Experimentally, InTe (Fm-3m) has a volume of 29.22 Å³/atom (diffraction).
Q: What does DFT (LDA) give for hexagonal InTe [P6̄m2, no. 187]?
A: The volume is 34.0 Å³ per atom.

Task: estimate the PET-OMat-S (machine-learned potential) result for normal spinel Mg2SnO4 [Fd-3m].
Answer: volume 11.6 Å³ per atom

Task: estimate the DFT-PBE result for hexagonal CdN₂Si [P6̄m2, no. 187].
Answer: volume 13.1 Å³ per atom

Task: estimate the r2SCAN+D3(BJ) result for TiF2Cl2 [Cmmm] (+1% biaxial strain in the (010) plane).
Answer: volume 22.9 Å³ per atom

Q: What does PBE+D3(BJ) give for InB2Sb3 [P-6m2]?
A: The volume is 22.7 Å³ per atom.

When unstrained SiO2 (Fd-3m) is measured, the volume is 15.04 Å³/atom (diffraction).
Task: estimate the PBE+D3(BJ) result for SiO2 [Fd-3m] (-1.2% uniaxial strain along [001]).
Answer: volume 17.6 Å³ per atom

Q: What does DFT-r2SCAN give for monoclinic ordered Zr₀.₅Ti₀.₅O₂ [P2₁, no. 4]?
A: The volume is 10.7 Å³ per atom.

Task: estimate the SevenNet-l3i5 (machine-learned potential) result for rhombohedral ordered CdS₀.₈Se₀.₂ [R3m, no. 160] (-1.6% (101̄0) biaxial strain).
Answer: volume 26.5 Å³ per atom

Task: estimate the PBEsol+U result for Ba2SnTiO6 [Fm-3m].
Answer: volume 13.6 Å³ per atom

Q: What does DFT (LDA) give for Sn2STe [R-3m]?
A: The volume is 26.6 Å³ per atom.

Task: estimate the DFT-r2SCAN result for tetragonal S₅SbTa [I4mm, no. 107].
Answer: volume 34.3 Å³ per atom

Task: estimate the PET-OMat-S (machine-learned potential) result for FeB-type TiSi [Pnma].
Answer: volume 14.9 Å³ per atom